Computed values

Within HSEsol, ordered Cd0.5Zn0.5S in Cm is found to have a volume of 21.8 Å³/atom.

Within optB88-vdW, zircon ScVO4 is found to have a volume of 11.9 Å³/atom. In experiments on ScVO4 (I41/amd), the volume is 11.72 Å³/atom (diffraction).

Within PBEsol, RbMgBi in P4/nmm (-0.75% biaxial strain in the (110) plane) is found to have a volume of 34.7 Å³/atom.

ZrNiCuIn in F-43m was studied in r2SCAN, where its volume equals 15.8 Å³/atom.

Ga2Se2Te in I41md (uniaxial strain ε = +1% along [001]) was studied in r2SCAN, where its volume equals 29.4 Å³/atom. In the lab, unstrained Ga2Se2Te (I41md) shows a volume of 28.26 Å³/atom (diffraction).

Cu2AgSn2 in P-3m1 was studied in SOGGA, where its volume equals 18.1 Å³/atom.

Rb5CuSbAs in R3m was studied in rev-vdW-DF2, where its volume equals 37.7 Å³/atom.

Within HSE06, KCuSe in Cmcm is found to have a volume of 36.1 Å³/atom. When KCuSe (P63/mmc) is measured, the volume is 24.06 Å³/atom (diffraction).

GeBiO2I in I4mm was studied in MACE-MPA-0 (machine-learned potential), where its volume equals 21.5 Å³/atom.

Within PBEsol, NaSe in R3m is found to have a volume of 25.3 Å³/atom.

Ba3SrNb2O9 in P-3m1 (-2.4% (0001) biaxial strain) was studied in PET-OMat-S+D3(BJ) (machine-learned potential), where its volume equals 15.7 Å³/atom. When unstrained Ba3SrNb2O9 (P63/mmc) is measured, the volume is 16.33 Å³/atom (diffraction).

Within r2SCAN, Al6P2AsSb3 in P3m1 is found to have a volume of 25.2 Å³/atom.

Within HSE06+D3, HfS2 in R-3m is found to have a volume of 23.2 Å³/atom.

CuHfP2 in P4/nmm was studied in r2SCAN, where its volume equals 14.8 Å³/atom.

Within r2SCAN, Li3BrICl in Cc (-0.75% biaxial strain in the (100) plane) is found to have a volume of 25.5 Å³/atom.

Within PET-OMAD-S (machine-learned potential), CsCaSbBr6 in P312 is found to have a volume of 41.3 Å³/atom.

ZnPd2Cu in Fm-3m (+1.6% (110) biaxial strain) was studied in HSE06, where its volume equals 14.0 Å³/atom.

Within r2SCAN, Ga2Te3 in I41md (-1.5% (001) biaxial strain) is found to have a volume of 34.9 Å³/atom.

Within PBEsol, CsLi2As in R-3m is found to have a volume of 26.5 Å³/atom.

Pd8Te in I4/mmm (uniaxial strain ε = -1% along [001]) was studied in PET-OMat-S (machine-learned potential), where its volume equals 15.9 Å³/atom.

AsNS2F6 in C2/m (external pressure of 1 GPa) was studied in r2SCAN+rVV10, where its volume equals 14.4 Å³/atom.

Within HSE06, HfZrN in Cmmm is found to have a volume of 15.7 Å³/atom.

Within PBEsol, Rh3Si in I4/mcm is found to have a volume of 13.2 Å³/atom.

AgAsO2 in P21/m was studied in HSE06, where its volume equals 15.1 Å³/atom.

Within LDA, SiP in R-3m is found to have a volume of 19.3 Å³/atom. Measurements on SiP (Cmc21) find a volume of 20.64 Å³/atom (293 K, diffraction).

Within HSE06, wurtzite LiF in P63mc is found to have a volume of 10.0 Å³/atom. In experiments on LiF (Fm-3m), the volume is 8.17 Å³/atom (diffraction).

ScRh3 in P63/mmc was studied in r2SCAN, where its volume equals 14.9 Å³/atom. Measurements on ScRh3 (Pm-3m) find a volume of 14.83 Å³/atom (diffraction).

Within r2SCAN, MnCo in Pmma (-0.5% biaxial strain in the (001) plane) is found to have a volume of 10.0 Å³/atom.

Within PBEsol, Ga2Al2N3P in Cmm2 (+1.5% (001) biaxial strain) is found to have a volume of 13.1 Å³/atom.

Within r2SCAN, Ba2HfTaO6 in Fm-3m is found to have a volume of 14.1 Å³/atom.

Within r2SCAN-L, MgNbPt2 in P4/mmm is found to have a volume of 16.0 Å³/atom.

V7Cr in I4/mmm was studied in LDA, where its volume equals 12.3 Å³/atom.